Within WC, the Nb-Rh compound NbRh (P2₁/m) is found to have a density of electronic states g(E) within roughly 0.2 eV on either side of the Fermi level of 0.763 states/eV per atom and an average Fermi velocity of 4.422 10⁵ m/s.
chromium monocarbide (CrC) (Fm3̄m) (+0.8% (110) biaxial strain) was studied in WC, where its computed band gap equals 0.00 eV.
Al₄NAs₂Bi (I4̄) was studied in vdW-DF3-opt2, where its E_f equals -0.41 eV/atom.
Within PBEsol+D3(BJ), CuGa₃Sb₂Se₂ (P4̄m2) is found to have an E_f of -0.19 eV/atom.
Within LDA, In₃Al₂P₂Sb₃ (R3m) is found to have a Hill-averaged shear modulus G_H of 27.83 GPa, a Hill Young's modulus E_H of 71.83 GPa, an elastic stiffness coefficient c11 of 96.26 GPa, an elastic stiffness coefficient c12 of 39.52 GPa, an elastic stiffness coefficient c13 of 32.93 GPa and an elastic stiffness coefficient c33 of 112.2 GPa.
Within r2SCAN+SOC, Ta2Mo2CN (Imm2) is found to have an E_f of -0.50 eV/atom.
Within HSE06, the tungsten molybdenum aluminum carbide W₃Mo₃Al₂C₄ (P3̄m1) is found to have a V/N of 12.3 Å^3/atom.
ordered Ta₀.₅Nb₀.₅N (Fmmm) was studied in MS0 (remark: doubtful: the cell and its end members may not have kept one structure), where its formation energy referenced to the Pm3̄m phases of NbN and TaN equals -4.526 meV per atom.
Within PBEsol, the Hf-Nb-Pd compound HfNbPd (P4/nmm) is found to have a V/N of 17.6 Å^3/atom.
Within LDA, Li₂HgGeS₂Se₂ (C2) is found to have an electron effective mass m* of 0.17 m₀.
Mg₂SO (Cmmm) (+1.8% shear, axes [010] and [100]) was studied in r2SCAN, where its lowest zone-center optical phonon frequency (negative if imaginary) equals 62.78 1/cm, its ε_∞ (isotropic average) equals 3.421 and its mean long-wavelength refractive index equals 1.850.
Within LDA, the gold gallium selenide AuGaSe₂ (R3̄m) is found to have a density of electronic states g(E) within roughly 0.2 eV on either side of the Fermi level of 0.090 states/eV per atom.
Fe3Si (Fm-3m) (-1.6% uniaxial strain along [001]) was studied in PBEsol, where its lowest zone-center optical phonon frequency (negative if imaginary) equals 265.4 1/cm.
Within PET-OMat-S (machine-learned potential), lutetium oxide (Lu₂O₃) (P3̄m1) (at p = 8 GPa) is found to have a V/N of 12.1 Å^3/atom. Measurements on Lu2O3 (I213) at ambient pressure find a volume of 13.94 Å³/atom (diffraction).
Within MACE-MPA-0 (machine-learned potential), the Mg-Hf-Zr-In compound Mg₆Hf₂ZrIn₃ (C2/m) (at p = 2 GPa) (remark: without LO-TO splitting) is found to have a highest phonon wavenumber at q = 0 (without LO–TO splitting) of 257 1/cm.
Within SevenNet-l3i5 (machine-learned potential), Zr6PtBi2 (P-62m) is found to have an E_f of -0.51 eV/atom.
Within PBEsol, Mg2TiO4 (Pbam) is found to have a relative energy E_rel (reference: Fd3̄m structure) of 58.08 meV per atom.
Within CAM-B3LYP, the barium cadmium oxide BaCdO₂ (P3₁21) is found to have an elastic stiffness coefficient c44 of 21.36 GPa, a highest phonon frequency at q = 0 for the cell used in the calculation of 565.4 1/cm, a Poisson's ratio (Voigt–Reuss–Hill average) of 0.368, a polycrystalline longitudinal elastic wave velocity v_l of 4.271 km s⁻¹, a polycrystalline shear wave velocity of 1.950 km s⁻¹ and a Debye temperature (elastic) of 242.0 K.
Pd (Fm-3m) (+1.2% uniaxial strain along [110]) was studied in PBEsol, where its electron-phonon coupling strength λ equals 0.337 and its electron MFP at 300 K equals 7.560 nm.
Zn3Ag (P-6m2) (on the lattice of Au3Ag) was studied in r2SCAN+rVV10 (remark: doubtful), where its density of electronic states g(E) within roughly 0.2 eV on either side of the Fermi level equals 0.324 states/eV per atom and its average Fermi velocity equals 9.660 10⁵ m/s.
Cs₂Be₂Br₃Cl₃ (P1) was studied in PBEsol, where its Hill-averaged shear modulus G_H equals 4.03 GPa, its Hill Young's modulus E_H equals 10.55 GPa, its highest phonon frequency at q = 0 for the cell used in the calculation equals 612.6 1/cm, its formation energy referenced to the C2/m phases of CsBeCl₃ and CsBeBr₃ equals -2.807 meV per atom, its Poisson's ratio (Voigt–Reuss–Hill average) equals 0.308 and its polycrystalline longitudinal elastic wave velocity v_l equals 2.074 km s⁻¹.
the rubidium scandium telluride RbScTe₂ (R3̄m) was studied in PET-OMat-S (machine-learned potential), where its compression modulus equals 29 GPa.
Within r2SCAN, K₂AuBr₃Cl (Amm2) is found to have a V/N of 33.0 Å^3/atom.
Within PBEsol, Na₂AgPO₄ (I4̄2m) is found to have a static relative permittivity of 6.0.